DFT results

Formula	Symmetry	Case	Functional	Remark	Result	measured
trigonal In2AlAs3	P3m1, trigonal	-3.6% uniaxial strain along [11-20]	optB86b-vdW	-	average volume per atom 27 Å^3/atom	-
HgSb3	Pm-3m	on the lattice of HgBi3	LDA	-	density of electronic states g(E) within roughly 0.2 eV on either side of the Fermi level 0.768 states/eV per atom	-
rhombohedral BaTiO3	R3m, rhombohedral	+3% biaxial strain in the (0001) plane, other dimensions held	GGA-PBE	-	lowest optical phonon frequency at Γ (imaginary shown as negative) 124.0 1/cm; average ε∞ 5.152; long-wavelength refractive index n∞ averaged over polarisation directions 2.270; Δn (ne − no) -0.208	unstrained BaTiO3 (P4mm): electronic permittivity = 5.76 (square of refractive index), refractive index = 2.365 (at 546 nm), size of the birefringence = 0.064 (single crystal, at 600 nm)
trigonal In3Al3N5P	P3m1, trigonal	+1.6% biaxial strain in the (0001) plane	GGA-PBEsol	doubtful	strain-induced change in total energy 2.484 meV atom⁻¹	-
K4Na4SiGe3As8	C2	-	GGA-PBE	-	shortest As–X distance (X in the first shell) 2.402 Å; largest As–ligand distance in the first coordination shell 2.496 Å	-
tetragonal Gd2O2S	I4/mmm, tetragonal	-	MACE-MPA-0+D3(BJ) (machine-learned potential)	without LO-TO splitting	highest phonon wavenumber at q = 0 (without LO–TO splitting) 530 1/cm	-
orthorhombic MgGeN2	Pna21, orthorhombic	-2.25% biaxial strain in the (001) plane, other dimensions held	TPSS	-	harmonic average of the effective mass of holes over crystal directions 0.620 m0	-
orthorhombic SiS2	-	-1.5% uniaxial strain along [010]	PET-MAD-S 1.6+D3(BJ) (machine-learned potential)	-	average volume per atom 25 Å^3/atom	unstrained SiS2 (Ibam): volume = 24.96 Å³/atom (diffraction)
Pb2TiSnO6	P4/mmm	-	LDA	-	harmonic average of the effective mass of holes over crystal directions 0.459 m0	-
monoclinic ScYAl2N4	P2/m, monoclinic	on the lattice of ScInAl2N4	GGA-PBEsol	-	VRH shear modulus G 153.2 GPa; Young's modulus E in the Hill approximation 383.0 GPa	-
CdZnSe2	P-4m2	-	HSE	-	calculated VBM–CBM gap 1.4 eV	CdZnSe2 (alloy, F-43m): band gap = 2.1 eV (experimental value quoted from Adachi's 2009 compilation)
orthorhombic CrCoBr4	Cmmm, orthorhombic	-	r²SCAN	-	density of electronic states g(E) within roughly 0.2 eV on either side of the Fermi level 0.676 states/eV per atom; spin polarisation near the Fermi level 100 %; maximum spin magnetic moment on a single atom 3.292 Bohr magnetons	-
GeBi2Te4	R-3m	at 1.5 GPa	rev-vdW-DF2	-	average volume per atom 31 Å^3/atom	GeBi2Te4 (R-3m) at ambient pressure: volume = 29.61 Å³/atom (diffraction)
hexagonal LaIn3Si2	P6/mmm, hexagonal	-	GGA-PBE	-	density of electronic states g(E) within roughly 0.2 eV on either side of the Fermi level 0.578 states/eV per atom	-
HfZrO4	P-4m2	-0.8% uniaxial strain along [110]	GGA-PBE	-	total (electronic + ionic) dielectric constant 107	Hf0.5Zr0.5O2 (orthorhombic Pca2_1 (ferroelectric), Pca21): static permittivity = 32 (film, 10 nm, 300 K, capacitance-electric field measurement)
monoclinic In2GaAlN4	Cm, monoclinic	+1% biaxial strain in the (001) plane	GGA-PBE	-	unit cell dimension a 12.50 Å; b-axis length 3.394 Å; c 5.849 Å; ρ_calc 5.816 g/cm3; mean nearest-neighbour (NN) spacing 2.000 Å; shortest Al–X distance (X in the first shell) 1.888 Å	-
trigonal HgSiBi2	P3m1, trigonal	at 1.5 GPa	PET-OMAD-S (machine-learned potential)	-	average volume per atom 33 Å^3/atom	-
trigonal In3GaSe4	P3m1, trigonal	+0.75% uniaxial strain along [1-100]	HSE06@PBE	-	calculated smallest valence-to-conduction band gap at the same k-point 0.899 eV	-
trigonal LaIn2N3	P-3m1, trigonal	P-3m1 order with 17% unlike pairs	r²SCAN+SOC	-	energy relative to the P-3m1 ordering with 33% unlike pairs 31.19 meV atom⁻¹	-
Sc3Al2BN6	Cm	-	GGA-PBEsol	-	formation energy -1.4 eV per atom	-
B2 TiCo	Pm-3m, cubic	-	LDA	doubtful	average volume per atom 12 Å^3/atom	-
monoclinic H2CdGeO4	Pm, monoclinic	-3% biaxial strain in the (001) plane, other dimensions held	r²SCAN	-	CBM effective mass 0.29 m0	-
hexagonal MnTe	P63/mmc, hexagonal	+3% biaxial strain in the (11-20) plane	GGA-PBEsol	-	magnetization M 0.0 μB per atom	-
trigonal Cd2ZnTe3	P3m1, trigonal	-	LDA	-	calculated VBM–CBM gap 0.3 eV	-